| compound | symmetry | case | theory | force-theorem Curie point [K] | experiment |
|---|---|---|---|---|---|
| hexagonal Co3Fe2Y | P6/mmm | transition: Curie | PBE force theorem, Monte Carlo | 1358 | - |
| Fe6ZnInH2 | Fm-3m | transition: Curie | PBE force theorem, Monte Carlo | 1047 | - |
| hexagonal CoMnSi | P-62m | transition: Curie | PBE force theorem, Monte Carlo | 620 | - |
| orthorhombic CoMnP | Pnma | transition: Curie | PBE force theorem, Monte Carlo | 843 | Curie temperature = 583 K |
| CsCoFeO4 | P63 | transition: Curie | PBE force theorem, Monte Carlo | 1903 | - |
| tetragonal Mn2SrH6 | I41md | transition: Curie | PBE force theorem, Monte Carlo | 700 | - |
| Heusler MnCo2Si | - | transition: Curie | PBE force theorem, Monte Carlo | 1047 | Curie temperature = 985 K |
| MnAlSi | P4/nmm | transition: Curie | PBE force theorem, Monte Carlo | 434 | - |
| MnAu2 | I4/mmm | transition: Curie | PBE force theorem, Monte Carlo | 724 | - |
| cubic Co4Mn3Ti | Im-3m | transition: Curie | PBE force theorem, Monte Carlo | 1081 | - |
| monoclinic Cr5CsSe8 | C2/m | transition: Curie | PBE force theorem, Monte Carlo | 250 | - |
| LiMn3Fe3P4 | P-6m2 | transition: Curie | PBE force theorem, Monte Carlo | 315 | - |
| tetragonal Co5Fe4Ti | P4/m | transition: Curie | PBE force theorem, Monte Carlo | 1443 | - |
| rhombohedral Ni17Ca2 | R-3m | transition: Curie | PBE force theorem, Monte Carlo | 260 | - |
| tetragonal Co4Mn2WGe | I41/amd | transition: Curie | PBE force theorem, Monte Carlo | 953 | - |
| tetragonal Co5Mn2Sb | I41/amd | transition: Curie | PBE force theorem, Monte Carlo | 1092 | - |
| orthorhombic AlFe4Sc3Ge | I212121 | transition: Curie | PBE force theorem, Monte Carlo | 551 | - |
| hexagonal InCu4Mn | P63mc | transition: Curie | PBE force theorem, Monte Carlo | 111 | Curie temperature = 540 K |